We ran a learned potential, quasi-harmonic to first order, on a structure that the potential relaxed and DFT didn't on Y2Os3Al7Si2 [Cmcm] and found that its thermal expansion coefficient along the c axis at 300 K from a machine-learned potential is 6.5 10⁻⁶/K.
When HoPdPt$_4$ [F$\bar{4}$3m, cubic] is calculated with a learned potential, quasi-harmonic to first order, on a structure that the potential relaxed and DFT didn't, the thermal expansion coefficient along the c axis at 300 K from a machine-learned potential is 9.7 10⁻⁶/K.
We ran a learned potential, quasi-harmonic to first order, on a structure that the potential relaxed and DFT didn't on Nd$_3$N$_2$Se [P$\bar{3}$m1, trigonal] and found that its thermal expansion coefficient along the c axis at 300 K from a machine-learned potential is 7.1 10⁻⁶/K.
We ran a learned potential, quasi-harmonic to first order, on a structure that the potential relaxed and DFT didn't on Ba3TbHg3Tl [P4mm] and found that its thermal expansion coefficient along the c axis at 300 K from a machine-learned potential is 16.6 10⁻⁶/K.
When V$_3$BN [Cmcm, orthorhombic] is calculated with a learned potential, quasi-harmonic to first order, on a structure that the potential relaxed and DFT didn't, the thermal expansion coefficient along the c axis at 300 K from a machine-learned potential is 6.1 10⁻⁶/K.
We ran a learned potential, quasi-harmonic to first order, on a structure that the potential relaxed and DFT didn't on ZnV2O6 [Pbcn] and found that its thermal expansion coefficient along the c axis at 300 K from a machine-learned potential is 5.1 10⁻⁶/K.
When Zr5Rh3N [P63/mcm] is calculated with a learned potential, quasi-harmonic to first order, on a structure that the potential relaxed and DFT didn't, the thermal expansion coefficient along the c axis at 300 K from a machine-learned potential is 16.8 10⁻⁶/K.
When MAX-phase Cr$_2$AlC is calculated with a learned potential, quasi-harmonic to first order, on a structure that the potential relaxed and DFT didn't, the thermal expansion coefficient along the c axis at 300 K from a machine-learned potential is 6.7 10⁻⁶/K. In the lab, it shows a linear thermal expansion coefficient of 12.1 10⁻⁶/K (powder, along c, 298 to 1073 K, high-temperature X-ray diffraction).
We ran a learned potential, quasi-harmonic to first order, on a structure that the potential relaxed and DFT didn't on Nb$_3$AsTe$_3$ [P6$_3$/m, hexagonal] and found that its thermal expansion coefficient along the c axis at 300 K from a machine-learned potential is 13.5 10⁻⁶/K.
When La$_4$MgRh$_6$Ge$_6$ [Im$\bar{3}$m, cubic] is calculated with PET-MAD, quasi-harmonic to first order, on a structure that the potential relaxed and DFT didn't, the thermal expansion coefficient along the c axis at 300 K from a machine-learned potential is 10.5 10⁻⁶/K.
When CaCu$_3$Co$_4$O$_{12}$ [Im$\bar{3}$, cubic] is calculated with a learned potential, quasi-harmonic to first order, on a structure that the potential relaxed and DFT didn't, the thermal expansion coefficient along the c axis at 300 K from a machine-learned potential is 6.8 10⁻⁶/K.
When Ti$_5$GaSb$_2$ [I4/mcm, tetragonal] is calculated with a learned potential, quasi-harmonic to first order, on a structure that the potential relaxed and DFT didn't, the thermal expansion coefficient along the c axis at 300 K from a machine-learned potential is 14.2 10⁻⁶/K.
When MgRuSi [P4/nmm, tetragonal] is calculated with a learned potential, quasi-harmonic to first order, on a structure that the potential relaxed and DFT didn't, the thermal expansion coefficient along the c axis at 300 K from a machine-learned potential is 10.0 10⁻⁶/K.
We ran a learned potential, quasi-harmonic to first order, on a structure that the potential relaxed and DFT didn't on Ti$_3$Mo$_2$Ga$_3$H [P6$_3$/mcm, hexagonal] and found that its thermal expansion coefficient along the c axis at 300 K from a machine-learned potential is 12.7 10⁻⁶/K.
We ran a learned potential, quasi-harmonic to first order, on a structure that the potential relaxed and DFT didn't on LaLuCo$_4$ [F$\bar{4}$3m, cubic] and found that its thermal expansion coefficient along the c axis at 300 K from a machine-learned potential is 14.2 10⁻⁶/K.
We ran a learned potential, quasi-harmonic to first order, on a structure that the potential relaxed and DFT didn't on Ba2La2Sb3 [I213] and found that its thermal expansion coefficient along the c axis at 300 K from a machine-learned potential is 12.5 10⁻⁶/K.